DFT results

Br$_{3}$Cl$_{3}$Cs$_{2}$Pb$_{2}$ [Fmmm] / PET-OMAD-S+D3(BJ) (machine-learned potential) / shear modulus (Hill average) 8.76 GPa / Young's modulus (Hill average) 23.46 GPa / highest zone-centre vibration of the computed cell 259.3 cm⁻¹
Ge$_{6}$PbSi$_{4}$Sn [Cm] / GFN1-xTB (tight binding) / shear modulus (Hill average) 32.17 GPa / Young's modulus (Hill average) 83.80 GPa / highest zone-centre vibration of the computed cell 339.6 cm⁻¹
In3AlO6 [R3] / SevenNet-l3i5 (machine-learned potential) / shear modulus (Hill average) 71.66 GPa / Young's modulus (Hill average) 187.7 GPa / elastic constant C11 294.1 GPa / elastic constant C12 143.7 GPa / elastic constant C13 99.96 GPa / elastic constant C33 227.6 GPa
Cs$_{2}$I$_{6}$PbSn [P4/mmm] / SevenNet-l3i5 (machine-learned potential) / shear modulus (Hill average) 6.25 GPa / Young's modulus (Hill average) 16.99 GPa / elastic constant C11 40.09 GPa / elastic constant C12 9.80 GPa / elastic constant C13 10.08 GPa / elastic constant C33 40.66 GPa
Ga$_{3}$InN$_{8}$Sc$_{4}$ [P2/m] / DFT-PBEsol / shear modulus (Hill average) 128.8 GPa / Young's modulus (Hill average) 310.7 GPa / highest zone-centre vibration of the computed cell 658.1 cm⁻¹
diamond cubic Si [Fd-3m] / DFT-PBE / shear modulus (Hill average) 65.35 GPa / Young's modulus (Hill average) 157.1 GPa / elastic constant C11 155.3 GPa / elastic constant C12 54.25 GPa / elastic constant C44 77.62 GPa / Poisson's ratio (Hill average) 0.202 [measured: shear modulus = 64 GPa (300 K), Young's modulus = 179 GPa (single crystal, 298 K, whisker), C11 = 165.8 GPa (single crystal, 300 K), C12 = 63.9 GPa (diamond, single crystal, pure), C44 = 79.6 GPa (cubic, single crystal, 298 K), Poisson's ratio = 0.22 (diamond, single crystal)]
Hf$_{2}$S$_{8}$SnTi [P2/m] / PET-OMAD-S+D3(BJ) (machine-learned potential) / shear modulus (Hill average) 31.37 GPa / Young's modulus (Hill average) 77.12 GPa / Poisson's ratio (Hill average) 0.229
Mg$_{3}$O$_{5}$Zn$_{2}$ [C2/m] / MACE-MPA-0 (machine-learned potential) / shear modulus (Hill average) 87.18 GPa / Young's modulus (Hill average) 220.8 GPa / Poisson's ratio (Hill average) 0.267 / longitudinal speed of sound in a polycrystal 7.565 km/s / transverse speed of sound in a polycrystal 4.268 km/s / elastic Debye temperature 659.6 K
SnGe2SiO8 [C2] / SevenNet-0 (machine-learned potential) / shear modulus (Hill average) 20.15 GPa / Young's modulus (Hill average) 42.42 GPa / highest zone-centre vibration of the computed cell 1003 cm⁻¹ / energy of mixing from Ge3SiO8 and Sn3SiO8 in the C2 structure -3.788 meV/atom
GaIn$_{2}$N$_{3}$ [Cmc2$_{1}$] / GFN1-xTB (tight binding) / shear modulus (Hill average) 34.47 GPa / Young's modulus (Hill average) 90.93 GPa
PtReS$_{2}$Te$_{2}$ [Imm2] / PET-MAD-S 1.6 (machine-learned potential) / shear modulus (Hill average) 14.60 GPa / Young's modulus (Hill average) 39.46 GPa / Poisson's ratio (Hill average) 0.352 / longitudinal speed of sound in a polycrystal 2.802 km/s / transverse speed of sound in a polycrystal 1.340 km/s / elastic Debye temperature 155.9 K
MoS$_{2}$Se$_{2}$W [Pm] / MACE-MPA-0+D3(BJ) (machine-learned potential) / shear modulus (Hill average) 44.81 GPa / Young's modulus (Hill average) 110.6 GPa / Poisson's ratio (Hill average) 0.234